Simulation summary

According to DFT-r2SCAN, a neutral Sc-on-Sr antisite defect (ScSr) in Sr<sub>2</sub>ScTiO<sub>6</sub> (space group C2/m) (30-atom supercell, elemental reference states) has a formation energy E<sub>f</sub> of -2.49 eV.
At the DFT-HSE06 level, YSc<sub>2</sub>Al<sub>6</sub> (space group P6/mmm) shows a theoretical bandgap of 0.00 eV.
According to r²SCAN+D3(BJ), RhZn<sub>2</sub>Ga (space group P6<sub>3</sub>/mmc) has a heat of formation of -0.36 eV per atom.
According to DFT-r2SCAN, Ta<sub>4</sub>MnSi(101) (space group P4/mcc) (thickness t = 7.8 Å) has a mean nearest-neighbour (NN) spacing of 2.472 Å, a film thickness measured between the outermost atomic centers of 6.242 Å and a shortest interatomic distance of 2.296 Å.
At the r²SCAN+D3(BJ) level, S substituting for O in CuO (space group P42/mmc) (1 in 16) (remark: doubtful: a missing or small moment may come from starting with too little spin, or none) shows a substitution energy E<sub>sub</sub> of 1.55 eV.
According to DFT-r2SCAN, Ca replacing Y (CaY) in YPd<sub>7</sub> (space group Fm-3m) (1 in every 4 substituted) has a lattice parameter a of 7.988 Å, an average distance from the dopant site to its 12 nearest neighbors of 2.830 Å and a change in cell volume per atom of -0.263 %.
According to HISS+SOC, MgCdSeTe(11-20) (space group R3m) (thickness t = 4.4 Å) has a theoretical minimum direct band gap of 3.532 eV.
At the DFT-PBEsol level, Fe replacing Mn (FeMn) in MnNi<sub>2</sub>Zn (space group P4/mmm) (1 in every 8 substituted) shows a lattice parameter a of 3.745 Å, a cell parameter along the c axis of 3.297 Å, an average distance from the dopant site to its 12 nearest neighbors of 2.530 Å and a change in cell volume per atom of -0.289 %.
According to MACE-MPA-0 (machine-learned potential), Mn<sub>3</sub>Sn<sub>2</sub>(10-11) (space group R-3m) (thickness t = 8.9 Å) (remark: not the ground state) has a surface energy γ of 0.97 J m⁻².
According to r²SCAN+SOC, Au replacing Ag (AuAg) (site 2 of 3) in PtAg<sub>5</sub> (space group P-6m2) (1 in every 20 substituted) (remark: doubtful: it includes the strain energy of another functional's geometry) has a substitution energy E<sub>sub</sub> of -0.22 eV.
According to DFT-HSE06, Hf2ZnIn (space group P4/mmm) has a D(E) averaged from about 0.2 eV below to about 0.2 eV above E<sub>F</sub> of 0.695 states/eV per atom.
At the r²SCAN+D3(BJ) level, LuSBr (space group Pmmn) shows a lattice parameter a of 3.930 Å, a b lattice parameter of 5.257 Å and a cell parameter along the c axis of 8.039 Å.
At the DFT-r2SCAN level, a (101)-oriented slab of Ta<sub>2</sub>Al (roughly 10 Å in thickness, outermost Al sites occupied by Co) shows a D(E) averaged from about 0.2 eV below to about 0.2 eV above E<sub>F</sub> of 0.896 states/eV per atom.
According to DFT (LDA), Br replacing Te (BrTe) (site 1 of 2) in Cd<sub>2</sub>Hg<sub>2</sub>SeTe<sub>3</sub> (space group Pmm2) (1 in every 12 substituted) has a theoretical energy gap between occupied and unoccupied states of 0.000 eV.
According to PET-OMAD-S (machine-learned potential), a neutral Hf-on-Pd antisite defect (HfPd) (site 2 of 3) in HfPd<sub>5</sub>In<sub>4</sub> (space group P4/mmm) (40-atom supercell, elemental reference states) has a formation energy E<sub>f</sub> of 1.48 eV.
According to TASK, Ag2MnCr2S6 (space group C2/m) has a net spin moment of 0.82 Bohr magnetons per atom.
At the DFT-PBEsol level, TiAgZnIn (space group P4mm) shows a D(E) averaged from about 0.4 eV below to about 0.4 eV above E<sub>F</sub> of 0.586 states/eV per atom.
At the DFT-r2SCAN level, C replacing Ga (CGa) in hexagonal YGaO<sub>3</sub> (space group P6<sub>3</sub>cm) (1 in every 6 substituted) shows a lattice parameter a of 6.181 Å, a cell parameter along the c axis of 11.54 Å, an average distance from the dopant site to its 5 nearest neighbors of 1.922 Å and a change in cell volume per atom of 3.687 %.
According to MS-PBEl, Nb<sub>6</sub>SeS (space group Pm-3) has a D(E) averaged from about 0.4 eV below to about 0.4 eV above E<sub>F</sub> of 0.540 states/eV per atom.
At the DFT-r2SCAN level, CoNiCu<sub>2</sub> (space group C2/m) shows a crystal density of 9.091 g/cm3, a mean nearest-neighbour (NN) spacing of 2.407 Å, a lattice parameter a of 8.221 Å, a b lattice parameter of 4.914 Å, a cell parameter along the c axis of 5.989 Å and a conventional-cell β of 132.4 degrees.
At the DFT-r2SCAN level, a neutral Pb-on-Te antisite defect (PbTe) (site 2 of 3) in Pb<sub>7</sub>SeTe<sub>6</sub> (space group I4/mmm) (28-atom supercell, elemental reference states) (remark: doubtful) shows a formation energy E<sub>f</sub> of 1.83 eV.
According to PET-MAD-S 1.6 (machine-learned potential), Pt<sub>2</sub>AgCu<sub>4</sub> (space group R3m) has a G<sub>VRH</sub> of 65.06 GPa, a Hill-averaged Young's modulus of 171.9 GPa, an elastic stiffness c11 of 283.1 GPa, an elastic stiffness c12 of 114.8 GPa, an elastic stiffness c13 of 101.5 GPa and an elastic stiffness c33 of 247.2 GPa.
According to MACE-MPA-0 (machine-learned potential), BaPdZn<sub>2</sub>(11-20) (space group R3m) (thickness t = 6.6 Å) has a surface energy γ of 0.65 J m⁻².
According to DFT-HSE06, Rb<sub>2</sub>CuCl<sub>2</sub>Br<sub>2</sub>(001) (space group Cmce) (thickness t = 3.6 Å) has a net spin moment of 0.14 Bohr magnetons per atom.
According to HISS, Hf4Mn2Fe3Co3 (space group P-1) (remark: doubtful: it includes the strain energy of another functional's geometry) has a ΔE<sub>mix</sub> vs. R-3m Hf<sub>2</sub>MnCo<sub>3</sub> and R-3m Hf<sub>2</sub>MnFe<sub>3</sub> of -22.07 meV/atom.
According to mBEEF, YbCdSn(10-10) (space group P-62m) (thickness t = 19.4 Å) (remark: doubtful: it includes the strain energy of another functional's geometry) has a surface energy γ of 0.91 J m⁻².
According to DFT-r2SCAN, Sc<sub>4</sub>InAl<sub>3</sub>N<sub>8</sub> (space group R3m) has a lattice parameter a of 3.080 Å and a cell parameter along the c axis of 60.55 Å.
According to AK13, a neutral N vacancy (VN) in SrTaNO<sub>2</sub> (space group I4cm) (40-atom simulation cell) (remark: doubtful: the moment doesn't fit the electron count, so bands are partly filled on this k-mesh) has a theoretical maximum bandgap in the neighbourhood of the Fermi energy of 1.358 eV and a theoretical energy gap between occupied and unoccupied states of 0.000 eV. As measured, undoped SrTaNO2 (perovskite, I4/mcm) has a band gap of 2.2 eV.
At the DFT (LDA) level, K<sub>2</sub>Ag<sub>2</sub>GeS<sub>4</sub>(001) (space group Fddd) (thickness t = 5.2 Å) shows an electron affinity of 3.02 eV.
At the DFT-HSE06 level, Ag<sub>4</sub>Cl<sub>2</sub>IBr (space group I-4) (remark: doubtful: it includes the strain energy of another functional's geometry) shows a ΔE<sub>mix</sub> vs. I-42d Ag<sub>2</sub>ClBr and I-42d Ag<sub>2</sub>ClI of 0.160 meV/atom.
According to SCAN+rVV10, TaIr<sub>2</sub>(010) (space group Cmmm) (thickness t = 18.0 Å) has a vacuum work function of 5.29 eV.
According to WC, zinc-blende ZnS (space group F-43m) has a theoretical maximum bandgap in the neighbourhood of the Fermi energy of 2.001 eV and a theoretical energy gap between occupied and unoccupied states of 2.001 eV. Measurements on ZnS (F-43m) find a band gap of 3.7 eV (295 K, optical transmission).